{"compound": "Si2CGe", "space_group": "P3m1", "method": "r²SCAN", "density of states within about 0.4 eV of the Fermi level [states/eV per atom]": 0.136}
{"compound": "ScMnSi", "space_group": "P-62m", "system": "spins alternating (0001) planes", "method": "PBE", "density of states within about 0.4 eV of the Fermi level [states/eV per atom]": 0.775, "largest spin moment on one atom [μB]": 2.182, "energy relative to the ferromagnetic start [meV per Mn atom]": 89.33}
{"compound": "C14 Laves phase TiFe2", "space_group": "P63/mmc", "system": "+2.4% uniaxial strain parallel to [0001]", "method": "PBE", "remark": "doubtful", "density of states within about 0.4 eV of the Fermi level [states/eV per atom]": 1.141, "spin polarisation near the Fermi level [%]": -8.23, "largest spin moment on one atom [μB]": 1.701, "energy relative to the unstrained cell [meV/atom]": 5.660, "uniaxial stress, positive in tension [GPa]": 6.097, "lab value": "TiFe2 (P63/mmc): ordered moment 1.4 μB (for Fe, the largest, on the 6h site, at 4 K)"}
{"compound": "cubic palladium diselenide", "method": "LDA", "density of states within about 0.4 eV of the Fermi level [states/eV per atom]": 0.550}
{"compound": "K2CoSe2", "space_group": "Ibam", "system": "spin-restricted", "method": "RPBE", "density of states within about 0.4 eV of the Fermi level [states/eV per atom]": 1.040}
{"compound": "Nb3Al3C5", "space_group": "P63/mmc", "method": "r²SCAN", "density of states within about 0.4 eV of the Fermi level [states/eV per atom]": 0.288}
{"compound": "Nb3WS8", "space_group": "Imm2", "method": "LDA", "remark": "doubtful", "density of states within about 0.4 eV of the Fermi level [states/eV per atom]": 0.558}
{"compound": "HfSi6C4Ge3", "space_group": "R3m", "method": "AM05", "density of states within about 0.4 eV of the Fermi level [states/eV per atom]": 0.261}